Computed values

Q: What does PBEsol give for trigonal CaZn₂As₂ [P3̄m1, No. 164] (-1% (0001) biaxial strain)?
A: The lowest optical phonon at the zone centre (negative if imaginary) is 64.70 cm⁻¹, the mean lattice thermal conductivity at 300 K is 4.771 W/(m K), the lattice thermal conductivity across the c axis at 300 K is 5.555 W/(m K), the lattice thermal conductivity along the c axis at 300 K is 3.202 W/(m K) and the mean lattice thermal conductivity at 300 K with a single isotope of each element is 4.819 W/(m K).

Task: estimate the r2SCAN+SOC result for tetragonal LaZnGe₂Si [I4mm, No. 107].
Answer: density of states within about 0.2 eV of the Fermi level 0.315 states/eV per atom

Task: estimate the SevenNet-l3i5 (machine-learned potential) result for rhombohedral VPbO₂ [R3̄m, No. 166] (-2% [112̄0] uniaxial strain) (remark: without LO-TO splitting).
Answer: highest zone-center phonon 480 cm-1

Task: estimate the HSE06 result for monoclinic InAlGaAs₂P [Cm, No. 8].
Answer: formation energy -0.45 eV/atom

Task: estimate the PBEsol+DMFT result for cubic RuRhP [F4̄3m, No. 216].
Answer: largest lasting moment of a d shell in the paramagnet 0.174 μB, largest instantaneous moment of a d shell 1.491 μB and mass enhancement of the quasiparticles 1.180

Q: What does PBEsol give for rhombohedral NaLaSSe [R3m, No. 160]?
A: The volume is 26.2 Å³/atom.

Q: What does r2SCAN+SOC give for tetragonal InSn [P4/mmm, No. 123] (+1% [100] uniaxial strain) (remark: doubtful: the k-mesh, or the interpolation on it, may be too coarse)?
A: The energy relative to the unstrained cell is 0.663 meV/atom and the uniaxial stress, positive in tension is 0.715 GPa.

Task: estimate the HSE06 result for zinc-blende beryllium sulfide [F4̄3m, No. 216] (-1% (111) biaxial strain).
Answer: computed band gap 4.09 eV
In experiments on unstrained BeS (F-43m), the band gap is 5.5 eV.

Task: estimate the optB88-vdW result for rhombohedral SrGaB₂O₆ [R3̄, No. 148] (+1% (0001) biaxial strain).
Answer: density of states within about 0.2 eV of the Fermi level 0.757 states/eV per atom

Q: What does PBEsol give for Sr4As2HBr [R-3m] (remark: without LO-TO splitting)?
A: The highest zone-center phonon is 616 cm-1.

Task: estimate the BLYP result for NbNi2Si2 [I4/mmm].
Answer: volume 13.7 Å³/atom

Q: What does LDA give for rhombohedral Ba₂AsCl [R3̄m, No. 166]?
A: The volume is 33.7 Å³/atom.

Task: estimate the HSE06 result for rhombohedral Mg₄HgSTe₄ [R3m, No. 160].
Answer: computed band gap 1.47 eV

Task: estimate the r2SCAN result for tetragonal Ti₂N₂O [I4/mmm, No. 139] (cell parameters taken from Zr₂N₂O) (remark: without LO-TO splitting).
Answer: highest zone-center phonon 480 cm-1

Task: estimate the PBEsol result for rhombohedral Hf₃N [R3̄c, No. 167].
Answer: formation energy -1.01 eV/atom

Task: estimate the HSE06 result for tetragonal Au₃CuCl₄ [I4̄2m, No. 121].
Answer: formation energy -0.11 eV/atom

Task: estimate the PBEsol result for orthorhombic Ni₂AuIn₃ [Cmmm, No. 65].
Answer: volume 18.4 Å³/atom

Q: What does LDA give for trigonal CsRbTeF₆ [P3, No. 143] (+0.5% (0001) biaxial strain)?
A: The computed band gap is 4.14 eV.

Q: What does vdW-DF3-opt1 give for trigonal LaInCN₂O₂ [P3m1, No. 156]?
A: The volume is 14.6 Å³/atom.

Q: What does r2SCAN give for orthorhombic InAlPAs [P222₁, No. 17]?
A: The bulk modulus is 73 GPa.

Q: What does MACE-MPA-0 (machine-learned potential) give for orthorhombic Ca₂PtO₄ [Cmmm, No. 65]?
A: The bulk modulus is 97 GPa.

Q: What does LDA give for hexagonal Ag₃Cu₂In [P6̄m2, No. 187]?
A: The formation energy is 0.13 eV/atom.

Task: estimate the r2SCAN+SOC result for Au2AgInSb [P3m1].
Answer: volume 22.4 Å³/atom

Task: estimate the SCAN result for tetragonal Fe2B [I4/mcm].
Answer: density of states within about 0.4 eV of the Fermi level 0.469 states/eV per atom, spin polarisation near the Fermi level -44.66 % and largest spin moment on one atom 2.428 μB
In the lab, it shows an ordered moment of 1.9 μB (tetragonal CuAl2-type, for Fe).